First-principles data

Y6In2GaP3 [C2/m, No. 12], +0.5% (010) biaxial strain / HSE06 / volume 25.9 Å³ per atom
Cu2NiAl3 [P4/mmm, No. 123] / HSE06 / volume 12.7 Å³ per atom
AuSi [Pnma, No. 62] / PBEsol / volume 18.3 Å³ per atom
beta-TeO3 / HSE12 / volume 11.4 Å³ per atom [observed: volume = 11.27 Å³/atom (diffraction)]
CdSiN2 [I-42d, No. 122], at 20 GPa / LDA / volume 10.5 Å³ per atom
V2Mn3 [I4/mmm, No. 139] / PET-OMat-S (machine-learned potential) / volume 11.7 Å³ per atom
Ti3Pb [Cmcm] / EAM (force field) / volume 22.1 Å³ per atom
TaOCl2Br [C2/m] / r2SCAN+D3(BJ) / volume 24.1 Å³ per atom
AgHS [Aem2], -0.75% biaxial strain in the (100) plane / HSE06+D3 / volume 19.0 Å³ per atom
NbTi2CN2 [Amm2, No. 38] / r2SCAN / volume 10.5 Å³ per atom
Mg2Cd2ZnSe5 [Imm2, No. 44] / PBEsol / volume 26.1 Å³ per atom
LaNiGe [P-6m2, No. 187] / optPBE-vdW / volume 21.6 Å³ per atom
BaRuFeO6 [P312, No. 149] / rMS-RPBEl (remark: doubtful) / volume 14.5 Å³ per atom
Sn5Ge2Si3 [Imm2, No. 44], -1.6% (100) biaxial strain / LDA / volume 26.6 Å³ per atom
Zr5C2N3 [P-6m2, No. 187] / PBEsol / volume 12.5 Å³ per atom
MgB2SiN4 [I-42m, No. 121] / r2SCAN / volume 8.1 Å³ per atom
SrWO4 [P2/c, No. 13] / PBEsol / volume 13.7 Å³ per atom
GaAlB2N4 [R3m], at 6 GPa / PBEsol / volume 8.2 Å³ per atom
YN2 [C2/c] / r2SCAN+SOC / volume 12.6 Å³ per atom
Hf2MoAg [P4/mmm, No. 123] / TM / volume 18.6 Å³ per atom
SnHg2ZnTe4 [P3m1, No. 156] / PET-OMat-S+D3(BJ) (machine-learned potential) / volume 35.4 Å³ per atom
Ga2InAsSb2 [Imm2, No. 44], uniaxial strain ε = +3% along [001] / N12 / volume 28.8 Å³ per atom
C15 NbCr2 / HSEsol / volume 13.2 Å³ per atom [observed: volume = 14.13 Å³/atom (diffraction)]
Si5C [I-4m2, No. 119], at 2.5 GPa / PET-OMAD-S (machine-learned potential) / volume 16.0 Å³ per atom